Calculations on AlB3N4 (Imm2) with GFN1-xTB (tight binding) (remark: doubtful: it relaxed to a cell whose proportions differ from the given one's by over 8%) yield a calculated minimum direct band gap of 1.390 eV.
With DFT-LDA, we obtain for rhombohedral NaYAsBr (R3m, No. 160) (ε_biax = -1% in the (0001) plane) a calculated minimum direct band gap of 1.952 eV.
Calculations on trigonal Sc2Al3BN6 (P3m1, No. 156) with HSE06 hybrid DFT yield a calculated minimum direct band gap of 3.438 eV.
Calculations on SnSiO4 (Ima2) with revTPSS yield a calculated minimum direct band gap of 2.765 eV.
Calculations on Sn2SiGeO8 (Pmmm) (-1% biaxial strain in the (001) plane) with HSE06@PBE yield a calculated minimum direct band gap of 3.080 eV.
Measurements on unstrained CrSi2 (P6222) find a smallest direct gap of 0.67 eV (optical absorption). Calculations on hexagonal CrSi2 (P6_422, No. 181) (+2.4% uniaxial deformation along [0001]) with HSE06 hybrid DFT yield a calculated minimum direct band gap of 1.670 eV.
With DFT (PBE), we obtain for trigonal CaMg2Sb2 (P-3m1, No. 164) (ε_biax = +1.2% in the (10-10) plane) a calculated minimum direct band gap of 1.436 eV.
With r2SCAN meta-GGA, we obtain for orthorhombic Al3B5N8 (Pmm2, No. 25) a calculated minimum direct band gap of 3.944 eV.
As measured, unstrained Se (P3221) has a smallest direct gap of 1.95 eV (at an unstated temperature). Calculations on Se (P3121) (+2% biaxial strain in the (0001) plane, other dimensions held) with DFT-LDA yield a calculated minimum direct band gap of 0.352 eV.
Calculations on rhombohedral AuCu3O2 (R-3m, No. 166) with HSE06 hybrid DFT yield a calculated minimum direct band gap of 1.672 eV.
With HSE06 hybrid DFT, we obtain for trigonal ScGeBi3Te7 (P3m1, No. 156) a calculated minimum direct band gap of 1.178 eV.
Measurements on unstrained MgO (magnesia, Fm-3m) find a band gap of 7.8 eV. Calculations on h-BN-type MgO (+0.75% uniaxial deformation along [0001]) with HSE06@PBE yield a calculated minimum direct band gap of 4.829 eV.
Calculations on tetragonal TlInClBr (P4mm, No. 99) with DFT-LDA yield a calculated minimum direct band gap of 1.034 eV.
With HSE06 hybrid DFT, we obtain for trigonal Ga2AlAs3 (P3m1, No. 156) (-1% uniaxial deformation along [11-20]) a calculated minimum direct band gap of 1.606 eV.
With HSE06@PBE, we obtain for cubic K2MgGeO4 (F-43m, No. 216) (lattice parameters set to K2MgSnO4 values) a calculated minimum direct band gap of 3.461 eV.
With PBE0@PBE, we obtain for orthorhombic Ba3B2N4 (P2_12_12_1, No. 19) a calculated minimum direct band gap of 4.513 eV.
With AM05, we obtain for rhombohedral Ge7SeTe6 (R3, No. 146) a calculated minimum direct band gap of 0.708 eV.
As measured, GaN (P63mc) has a band gap of 3.4 eV (bulk). With HSE06+D3(BJ)-ATM, we obtain for wurtzite GaN a calculated minimum direct band gap of 2.938 eV.
With rev-vdW-DF2, we obtain for monoclinic CdSnBr4 (C2/m, No. 12) a calculated minimum direct band gap of 2.650 eV.
Calculations on trigonal MgCd5O6 (P3m1, No. 156) with BLYP (remark: doubtful: the gap is so narrow that the bands may be crossed or inverted) yield a calculated minimum direct band gap of 0.117 eV.
Experimentally, Cu2CdSnS4 (I-42m) has a band gap of 1.24 eV (stannite, 300 K, direct, average or recommended value). With LDA+U, we obtain for stannite Cu2CdSnS4 (I-42m, No. 121) a calculated minimum direct band gap of 0.490 eV.
Calculations on orthorhombic Mg2Cd2STe3 (Pmm2, No. 25) with r2SCAN meta-GGA yield a calculated minimum direct band gap of 1.625 eV.
Calculations on SnGeSeTe (R3m) with r2SCAN meta-GGA yield a calculated minimum direct band gap of 0.583 eV.
With DFT-LDA, we obtain for W4SSe7 (Pm) (+1.2% shear strain between [010] and [001]) a calculated minimum direct band gap of 1.040 eV.
With HSE06@PBE, we obtain for Mg2ZnHgSTe3 (Pmm2) a calculated minimum direct band gap of 1.411 eV.
Calculations on rhombohedral RbGeI3 (R3m) (+3% biaxial strain in the (10-10) plane) with PBEsol+D3(BJ) yield a calculated minimum direct band gap of 0.556 eV.
Measurements on Ga2S3 (Cc) at ambient pressure find a band gap of 3.2 eV. Calculations on orthorhombic Ga2S3 (Imm2, No. 44) (pressurized to 4 GPa) with GW (G0W0 from PBE) yield a calculated minimum direct band gap of 2.795 eV.
With vdW-DF-cx, we obtain for cubic CsPbI3 (Pm-3m, No. 221) (lattice parameters set to CsPbBr3 values) a calculated minimum direct band gap of 0.527 eV.
Calculations on an atomically thin sheet of GeSb2Te4 (uniaxial strain ε_xx = -1%, x ∥ shortest lattice vector) with RPBE yield a calculated minimum direct band gap of 0.923 eV.
With r2SCAN+rVV10, we obtain for tetragonal Ba2SnTiO6 (P4/mmm, No. 123) a calculated minimum direct band gap of 2.377 eV.
When CdZnSe2 (alloy, F-43m) is measured, the band gap is 2.1 eV (experimental value quoted from Adachi's 2009 compilation). With optB88-vdW, we obtain for trigonal CdZnSe2 (P-3m1, No. 164) a calculated minimum direct band gap of 0.858 eV.
With GW (G0W0 from PBE), we obtain for SnCO4 (I-4) a calculated minimum direct band gap of 5.209 eV.